Computed values

## Co4NbTa [R-3m], +4.5% equibiaxial strain in (0001)
DFT-PBEsol results
strain component in the direction normal to (0001): -2.996 %

## cubic TiBaO3, optimization started from an orthorhombic Pmmm cell
MACE-MPA-0+D3(BJ) (machine-learned potential) results
energy per atom referenced to the Pm-3m structure: 0.00 meV per atom

## Pt3SSe5, free-standing 2D crystal
DFT-PBE results
conduction-band effective mass: 0.32 m_0

## Ti4CN3 [R-3m], +1.5% equibiaxial strain in (0001)
DFT-PBEsol results
lattice parameter a: 3.033 Å
c: 29.06 Å
D_calc: 5.282 g cm⁻³
average nearest-neighbor distance: 2.123 Å
minimum distance from N to its nearest neighbors: 2.119 Å
largest N–ligand distance in the first coordination shell: 2.148 Å

## ZrHfP2Br2, free-standing 2D crystal, keeping the HfZrP2Cl2 lattice
DFT-PBEsol results
remark: doubtful
conduction-band effective mass: 3.18 m_0

## CuK5Sb2 [R-3m], +2.4% equibiaxial strain in (0001)
DFT-PBEsol results
frequency of the lowest Γ-point optical mode (negative values denote imaginary frequencies): 32.93 cm-1

## GaB4P5 [Cm]
DFT-PBEsol results
conduction-band effective mass: 0.30 m_0

## GaN [P63/mmc]
rev-vdW-DF2 results
conduction-band effective mass: 0.19 m_0
experimental value: GaN (P63mc): electron mass = 0.22 m_e (300 K, experimental literature value)

## SnCu6Si [Pmm2], +2.4% [010] uniaxial strain
DFT-PBEsol results
V/N: 12.8 Å^3/atom

## InPdAu2 [P4/mmm]
PET-MAD-S 1.6 (machine-learned potential) results
frequency of the lowest Γ-point optical mode (negative values denote imaginary frequencies): 60.39 cm-1

## Si5C4Ge [I-4], -0.5% equibiaxial strain in (001)
PET-OMAD-S+D3(BJ) (machine-learned potential) results
V/N: 11.7 Å^3/atom

## Al3IrRu4NbTi [Amm2], -2.25% equibiaxial strain in (100)
DFT-r2SCAN results
lattice parameter a: 3.138 Å
unit cell dimension b: 4.220 Å
c: 20.86 Å
D_calc: 9.838 g cm⁻³
average nearest-neighbor distance: 2.548 Å
minimum distance from Ti to its nearest neighbors: 2.488 Å

## SbCoO3 [Pnma]
DFT-r2SCAN results
net magnetic moment μ: 0.00 μB/atom

## In3AlO6 [R3], -0.8% equibiaxial strain in (11-20)
DFT-PBE results
c: 14.15 Å
D_calc: 6.547 g cm⁻³
average nearest-neighbor distance: 2.009 Å
minimum distance from O to its nearest neighbors: 1.922 Å
largest O–ligand distance in the first coordination shell: 2.308 Å
strain component in the direction normal to (11-20): 0.652 %

## ZrHfSe4 [P-4m2]
DFT-PBEsol results
V/N: 23.3 Å^3/atom

## rock-salt ScN [Fm-3m]
DFT-PBE results
bulk modulus: 199 GPa
experimental value: bulk modulus = 221 GPa (powder, synchrotron XRD in a diamond anvil cell to 53.9 GPa)

## Ge2ZrTiO6 [Pmm2]
SevenNet-0 (machine-learned potential) results
remark: without LO-TO splitting
maximum zone-center phonon frequency (no LO-TO splitting): 885 cm-1

## IrSe2 [P-3m1], +1.2% equibiaxial strain in (0001)
SCAN results
remark: doubtful: it includes the strain energy of another functional's geometry
strain energy: 4.537 meV per atom

## BiSbTe3, free-standing 2D crystal
HSE06@PBE results
remark: doubtful
IP: 5.16 eV

## alpha-V2O5, P = 5 GPa
SevenNet-l3i5 (machine-learned potential) results
V/N: 12.2 Å^3/atom
experimental value: V2O5 (Pmmn) at ambient pressure: volume = 12.91 Å³/atom (diffraction)

## SnCu2Au [Amm2], +0.5% equibiaxial strain in (001)
DFT-PBE results
largest Sn–ligand distance in the first coordination shell: 3.117 Å
strain component in the direction normal to (001): -0.891 %

## Mn2NaO4 [Pnma]
DFT-r2SCAN results
net magnetic moment μ: 1.00 μB/atom

## BiCuF4 [R-3m], P = 10 GPa
DFT-PBE results
remark: doubtful
harmonic average of the effective mass of holes over crystal directions: 5.529 m_0

## Sn2Cu5Ag [Pm], -0.75% [100] uniaxial strain
PET-OMAD-S (machine-learned potential) results
V/N: 14.5 Å^3/atom

## AlGa3As2Sb2 [R3m]
MACE-MPA-0 (machine-learned potential) results
V/N: 26.8 Å^3/atom

## TaMoTe4 [P-6m2], +2.4% biaxial strain in the (0001) plane
DFT (LDA) results
electronic DOS in a window of about ±0.2 eV centered on the Fermi energy: 0.502 states/eV per atom
strain energy: 11.97 meV per atom
⟨σ∥⟩ (tension positive): 3.517 GPa

## Rh6MgP4 [P-6m2], +2% equibiaxial strain in (0001)
DFT-PBEsol results
electronic DOS in a window of about ±0.4 eV centered on the Fermi energy: 0.448 states/eV per atom
strain energy: 9.403 meV per atom
⟨σ∥⟩ (tension positive): 5.289 GPa

## GeSi3O8 [C2], -3% [001] uniaxial strain, lateral dimensions fixed
DFT (LDA) results
strain energy: 1.818 meV per atom
uniaxial tensile stress (negative in compression): -1.451 GPa

## WGeSi [Cmcm], -1% equibiaxial strain in (010)
DFT-PBE results
V/N: 14.3 Å^3/atom

## TaGaAs2Br2 [Pm]
rev-vdW-DF2 results
remark: doubtful
harmonic average of the effective mass of holes over crystal directions: 0.598 m_0

## PbSn3Se8 [Cmmm]
DFT-PBEsol results
D_calc: 5.869 g cm⁻³
average nearest-neighbor distance: 2.682 Å
lattice parameter a: 9.091 Å
unit cell dimension b: 9.176 Å
c: 8.106 Å
average Se-site bond length (3 nearest neighbors): 2.728 Å

## WSeTe [P63mc], -1% [11-20] uniaxial strain
PBE+D3(BJ) results
remark: doubtful
conduction-band effective mass: 0.42 m_0